When bcc Sb (pressure: 2 GPa) is calculated with SevenNet-l3i5 (machine-learned potential), the V/N is 27 Å³ per atom. Experimentally, Sb (R-3m) at ambient pressure has a volume of 30.14 Å³/atom (diffraction). We ran HSE06 on La6AsP4Bi (space group C2/m) (remark: doubtful: it includes the strain energy of another functional's geometry) and found that its ΔE_f is -1.7 eV per atom. When GaN (space group Fmm2) is calculated with rev-vdW-DF2, the calculated smallest direct gap is 1.663 eV. As measured, GaN (wurtzite, P63mc) has a band gap of 3.39 eV (298 K). When CaAuBi (space group P6_3mc) (under biaxial strain of +1.5% in the (0001) plane) is calculated with optB86b-vdW, the V/N is 26 Å³ per atom. When unstrained CaAuBi (F-43m) is measured, the volume is 26.80 Å³/atom (diffraction). We ran AK13 on CsKInBi (space group R3m) (pressure: 2 GPa) and found that its calculated smallest direct gap is 1.286 eV. We ran GAM on PInO3 (space group Pnma) (remark: doubtful) and found that its electron effective mass is 2.49 mₑ. We ran rVV10 on C10H8As3O6Nb (space group C2) and found that its wavenumber of the lowest-lying optical phonon at the Brillouin zone centre (negative if imaginary) is -109.0 cm^-1. We ran BLYP on Ca6SbP5 (space group P31m) and found that its ΔE_f is -1.2 eV per atom.